First-principles data

formula  space group  case  functional  remark  result  experiment
KRbCrF6  F-43m, No. 216  -  revPBE  -  maximum spin magnetic moment on a single atom 1.678 Bohr magnetons  -
tiemannite (HgSe)  -  (110) facet, 17.4 Å slab  HSE06  -  conduction band minimum below the vacuum level 5.05 eV  -
vacancy-ordered double perovskite Cs2SnCl6  Fm-3m  (110) surface, 7.3 Å film  HSE06@PBE  -  theoretical min. direct gap 4.318 eV  bulk Cs2SnCl6 (cubic vacancy-ordered double perovskite, Fm-3m): optical gap = 3.97 eV (powder, UV-visible reflectance/absorption)
In4Al2PSb5  P3m1, No. 156  -  PBEsol  -  unit-cell edge length a 4.429 Å; unit-cell parameter c 22.00 Å  -
Mg2CdZnO4  Cm, No. 8  -  HSE06  -  theoretical largest gap near E_F 2.898 eV; theoretical HOMO-LUMO energy gap ΔE_HL 2.898 eV  -
(10-10) Ta2WN3 surface  P-62m, No. 189  4.5 Å slab  PBE  -  electronic DOS in a window of about ±0.2 eV centered on the Fermi energy 0.652 states/eV per atom  -
(100) MgZn2Te3 surface  Imm2, No. 44  8.7 Å slab  r2SCAN  -  γ_surf 0.32 J/m²  -
(001) TiSi2-type TiGe2 surface  -  10.9 Å slab  PET-OMat-S (machine-learned potential)  -  γ_surf 1.33 J/m²  -
CoNiGeSi  P21  -  PET-OMat-S (machine-learned potential)  -  incompressibility 169 GPa  -
TiSiC2  P3m1  neutral C-on-Si antisite (site 2 of 2), 32-atom cell  HSEsol  -  theoretical largest gap near E_F 1.520 eV; theoretical HOMO-LUMO energy gap ΔE_HL 1.520 eV  -
ordered Si2.5Ge1.5C  Cm, No. 8  P at the C position (site 1 of 2), 1-in-6 replacement  optB88-vdW  doubtful: it includes the strain energy of another functional's geometry  energy of substitution -1.79 eV  -
Na3N  P6/mmm, No. 191  -  AM05  -  formation enthalpy 0.20 eV per atom  -
vacancy-ordered double perovskite Cs2PbCl6  -  -  MACE-MPA-0 (machine-learned potential)  -  formation enthalpy -1.48 eV per atom  -
HfN  P63mc  (11-20) surface, 5.2 Å film  PBEsol  -  electronic DOS in a window of about ±0.2 eV centered on the Fermi energy 0.435 states/eV per atom  -
ordered GaSe0.5S0.5  P6_3mc, No. 186  2D sheet, layer number N = 1  HSE06@PBE  -  theoretical energy band gap 3.11 eV  -
zinc blende AlP  F-43m, No. 216  -  SCAN  -  theoretical energy band gap 1.93 eV  band gap = 2.43 eV (zincblende, 300 K, indirect)